First-principles data

MACE-MPA-0 (machine-learned potential) gives rock-salt HfN (Fm-3m) (at 5 GPa) (remark: without LO-TO splitting) a top zone-centre optical mode of 412 cm-1.
MACE-MPA-0+D3(BJ) (machine-learned potential) gives tetragonal BaO2 (I4/mmm) (remark: without LO-TO splitting) a top zone-centre optical mode of 929 cm-1. When it is measured, the highest zone-centre phonon is 843 cm⁻¹ (powder, Raman).
PBE+D3(BJ) gives titanic chloride (TiCl4) (P2/c) (on the lattice of HfCl4) (remark: without LO-TO splitting) a top zone-centre optical mode of 438 cm-1.
DFT-PBEsol predicts that cubic argentous oxide (-1.6% biaxial strain in the (110) plane) (remark: without LO-TO splitting) has a top zone-centre optical mode of 575 cm-1. In experiments on unstrained Ag2O (Pn-3m), the highest zone-centre phonon is 540 cm⁻¹ (powder, 300 K, far-infrared absorption).
rev-vdW-DF2 predicts that NbPtS2Se2 (P3m1) (remark: without LO-TO splitting) has a top zone-centre optical mode of 345 cm-1.
DFT-PBE gives lanthanum yttrium sulfide (LaYS3) (P3m1) (remark: without LO-TO splitting) a top zone-centre optical mode of 279 cm-1.
MACE-MPA-0 (machine-learned potential) gives K2MnPI (Ima2) (remark: not the ground state; without LO-TO splitting) a top zone-centre optical mode of 326 cm-1.
PET-OMat-S (machine-learned potential) predicts that Nb2CoCu (Pm) (remark: without LO-TO splitting) has a top zone-centre optical mode of 247 cm-1.
DFT (LDA) gives SnC7 (P-43m) (remark: without LO-TO splitting) a top zone-centre optical mode of 1184 cm-1.
rev-vdW-DF2 predicts that zinc-blende indium monophosphide (F-43m) (remark: without LO-TO splitting) has a top zone-centre optical mode of 289 cm-1. In experiments on it, the highest zone-centre phonon is 304 cm⁻¹ (at room temperature, by Raman scattering, on a single crystal).
DFT-PBEsol predicts that VCoSi (F-43m) (remark: without LO-TO splitting) has a top zone-centre optical mode of 374 cm-1.
DFT-PBEsol predicts that Ge3As4 (I-43d) (remark: without LO-TO splitting) has a top zone-centre optical mode of 262 cm-1.
SevenNet-l3i5 (machine-learned potential) predicts that HfWO4 (Pc) (remark: without LO-TO splitting) has a top zone-centre optical mode of 737 cm-1.
SevenNet-0 (machine-learned potential) gives TiRe7 (P2/m) (remark: without LO-TO splitting) a top zone-centre optical mode of 256 cm-1.
DFT (r2SCAN) predicts that Os (P63/mmc) (+2% uniaxial strain along [11-20]) (remark: without LO-TO splitting) has a top zone-centre optical mode of 220 cm-1.
MACE-MPA-0 (machine-learned potential) predicts that PtS (P42/mmc) (+1.5% biaxial strain in the (100) plane) (remark: without LO-TO splitting) has a top zone-centre optical mode of 376 cm-1.